DFT results

| Crystal | Space group | Theory | Volume [A^3/atom] | measured |
|---|---|---|---|---|
| MoTe₂ | R32 | r²SCAN+D4 | 27.2 | MoTe2 (P63/mmc): volume 24.96 Å³/atom (diffraction) |
| La3AsTe3 | R3c | r²SCAN+rVV10 | 30.9 | - |
| BaTiO₂(O₂) | P4bm | r²SCAN | 14.7 | - |
| Sc₆Hf₂WC₈ | Cm | r²SCAN | 13.3 | - |
| Ti5Mo3 | Pmm2 | r²SCAN | 16.4 | - |
| Al₁₂Zr₃₅N₂₅ | C2/m | GGA-PBEsol | 14.0 | - |
| WCl2F2 | Immm | r²SCAN+rVV10 | 17.8 | - |
| BaTiN2 | P21/c | r²SCAN | 18.0 | - |
| CsNaTa26Bi4 | P4mm | r²SCAN+rVV10 | 20.5 | - |
| RhVO₄ | Cmcm | r²SCAN+U | 12.0 | - |
| NiTeSe | Pmn2₁ | r²SCAN+D4 | 20.7 | - |
| VMnP | Pnma | r²SCAN | 11.9 | - |
| beta-CuNb₂O₆ | - | r²SCAN | 11.3 | volume 11.26 Å³/atom (diffraction) |
| BaHgZn₃Te₅ | P2₁3 | r²SCAN+rVV10 | 31.1 | - |
| Cd₂TeO₅ | C2/c | r²SCAN | 12.9 | - |
| Ca4Sb2Se3Cl2 | R-3m | optB86b-vdW | 28.4 | - |